DFT results

| Crystal | Space group | Theory | Remark | Mean atomic volume [Å3/atom] | observed |
|---|---|---|---|---|---|
| tetragonal Fe1 Pd1 Zn2 | P4/mmm | SevenNet-0 (machine-learned potential) | doubtful: it relaxed to a cell whose proportions differ from the given one's by over 8% | 13.8 | - |
| tetragonal molybdenum digermanide | - | PET-MAD-S 1.6 (machine-learned potential) | - | 15.0 | MoGe2 (Pnma): volume = 15.65 Å³/atom (diffraction) |
| hexagonal lithium aluminum oxide | P6₃/mmc | PBEsol+D3(BJ) | - | 9.8 | LiAlO2 (P41212): volume = 10.43 Å³/atom (345 K, diffraction) |
| orthorhombic As1 In3 Sb2 | C222₁ | DFT (LDA) | - | 31.8 | - |